Calculated properties

formula & space group & case & functional & remark & result & measured \\
\hline
Mo2RuAg & P4mm & - & GGA-PBEsol & - & c-axis resistivity–mean free path product 16.68 10⁻¹⁶ Ω m² & - \\
cubic Mg-Y-Pt compound MgYPt$_{2}$ & Fm$\bar{3}$m & - & SCAN & - & E$_{form}$ -1.19 eV/atom & - \\
tetragonal Ni-Cu-Ga compound Ni$_{2}$CuGa & I$\bar{4}$m2 & constrained to the Ni$_{2}$CuAl lattice & GGA-PBEsol & - & D(E) averaged from about 0.2 eV below to about 0.2 eV above E$_{F}$ 0.545 states/eV per atom; Fermi velocity averaged over the Fermi surface 4.729 10⁵ m/s; largest single-site spin moment (m$_{max}$) 0.000 μB; polarization-averaged intraband plasma energy 5.605 eV; bare in-plane plasma frequency ω$_{p}$,ab 5.001 eV; ħω_p,c 6.649 eV & - \\
Y2Cu2Ga & Cmmm & - & HSEsol & - & softest optical mode frequency at q = 0 (negative if unstable) 85.48 cm-1 & - \\
Ru5Al2 & R-3m & - & SevenNet-0 (machine-learned potential) & - & E$_{form}$ -0.21 eV/atom & - \\
monoclinic In$_{3}$Ga$_{3}$SSe$_{5}$ & Cm & +0.5% isotropic strain within the (001) plane & r²SCAN+D3(BJ) & without LO-TO splitting & highest-frequency Γ mode without LO–TO splitting 319 cm-1 & - \\
orthorhombic Pd-Ga compound Pd$_{4}$Ga & Cmmm & - & GGA-PBEsol & - & volume per atom 15.5 Å³ per atom & - \\
Al1 Cl6 Cs2 Na1 & Fm-3m & - & r²SCAN & - & calculated electronic band gap 4.90 eV & - \\
monoclinic potassium indium iodide K$_{2}$InI$_{5}$ & C2 & - & HSE & - & softest optical mode frequency at q = 0 (negative if unstable) 18.79 cm-1 & - \\
AcAg2BSe2S2 & C2 & - & r²SCAN & - & hole conductivity effective mass (directional harmonic mean) 0.412 m_0; energy of mixing ΔE$_{mix}$ (reference states: AcAg$_{2}$BS$_{4}$ and AcAg$_{2}$BSe$_{4}$, both in space group I222) 3.935 meV per atom & - \\
rhombohedral Ca-Rh-Mg compound Ca$_{2}$Rh$_{3}$Mg & R$\bar{3}$m & - & HSE & - & volume per atom 18.5 Å³ per atom & - \\
SnCl2 & C2/m & - & DFT-LDA & - & volume per atom 25.0 Å³ per atom & SnCl2 (Pnma): volume 26.49 Å³/atom (diffraction) \\